DFT results

C3H3IO2 in Cmce, at 1.5 GPa | rVV10 | volume: 12 Å³/atom [experimental value: C3H3IO2 (Cmce) at ambient pressure: volume 13.97 Å³/atom (213 K, diffraction)]
In6WO12 in R-3, +1.2% uniaxial strain along [0001] | DFT-r2SCAN | electron effective mass: 0.26 m_e
Li2Ba2AsBi in P-6m2, on the lattice of Li2Ba2SbBi | DFT-PBEsol | theoretical smallest direct gap: 0.735 eV
C7H7NO3S in P-1, at 2 GPa | SCAN0 | theoretical band gap: 3.7 eV
antiperovskite Ca3SnO in Pm-3m, +1.5% uniaxial strain along [111], other dimensions held | DFT-HSE06 (remark: doubtful) | theoretical band gap: 0.5 eV
rock-salt ThN in Fm-3m | MS2 | density of states within about 0.2 eV of the Fermi level: 0.460 states/eV per atom | mean Fermi velocity: 7.487 10⁵ m/s
Al6TeSe2S3 in P3m1, on the lattice of Ga6TeSe2S3 | r2SCAN+D4 | theoretical smallest direct gap: 1.733 eV
Ni3Ti in #59 | DFT-HSE06 | lowest optical phonon at the zone centre (negative if imaginary): 133.6 cm⁻¹
Cu5S in #12 | DFT-HSE06 (remark: doubtful: it relaxed to a cell whose proportions differ from the given one's by over 8%) | formation energy: 0.0 eV/atom
Ca3CoO in Pm-3m | PET-OMat-S (machine-learned potential) | longitudinal speed of sound in a polycrystal: 5.230 km/s | transverse speed of sound in a polycrystal: 3.117 km/s | elastic Debye temperature: 365.5 K
NiCo5Fe2 in #139 | DFT-HSE06 (remark: doubtful: the cells may be in different spin or electronic states, so their differences needn't come from the stated change) | density of states within about 0.2 eV of the Fermi level: 0.301 states/eV per atom | spin polarisation near the Fermi level: -32.59 % | largest spin moment on one atom: 3.248 μB
Ga5NiCoLa in #12 | DFT-r2SCAN | density: 7.472 g/cm³ | mean distance to the nearest neighbour: 2.439 Å | lattice constant a: 7.957 Å | lattice constant b: 9.748 Å | lattice constant c: 7.959 Å | β of the conventional cell: 119.4 °
PtMnTe in #160 | SevenNet-0 (machine-learned potential) | volume: 21 Å³/atom
RhCrAs in #189, up-up-down magnetic order | DFT-PBEsol | magnetic moment: 0.4 μB/atom
manganous carbonate in #13, ferromagnetic alignment | SCAN0 | theoretical band gap: 5.9 eV
InSnCrCl6 in P3, +3% shear strain between [1-100] and [11-20] | r2SCAN+rVV10 | hole mass (harmonic mean over directions): 1.941 m_e | largest spin moment on one atom: 2.768 μB | energy relative to the unstrained cell: 1.059 meV/atom | shear stress: 0.463 GPa
Ir2Pd3PtFe2 in #47 | DFT-r2SCAN | density: 14.70 g/cm³ | mean distance to the nearest neighbour: 2.706 Å | lattice constant a: 3.868 Å | lattice constant b: 3.892 Å | lattice constant c: 7.581 Å | mean distance from the Ir site to its 12 nearest neighbours: 2.723 Å
ordered SrCaSi0.5Ge0.5 in #74 | MVS | electron effective mass: 0.41 m_e
YbKBr3 in #221 | DFT-PBEsol | formation energy: -2.1 eV/atom
Cu2PdMg4 in #166 | WC (remark: doubtful: it includes the strain energy of another functional's geometry) | formation energy: -0.2 eV/atom
C16H22O8 in #2, at 3 GPa | DFT (LDA) | electron effective mass: 6.06 m_e
NiRu3W2 in #8, biaxially strained by -1.2% in the (100) plane | optPBE-vdW | volume: 14 Å³/atom
CrZr6Sb2 in #189 | r2SCAN+rVV10 | formation energy: -0.5 eV/atom
TiCuS3 in #11 | r2SCAN+rVV10 | density: 3.685 g/cm³ | mean distance to the nearest neighbour: 2.306 Å | lattice constant a: 6.039 Å | lattice constant b: 3.587 Å | lattice constant c: 8.636 Å | β of the conventional cell: 90.61 °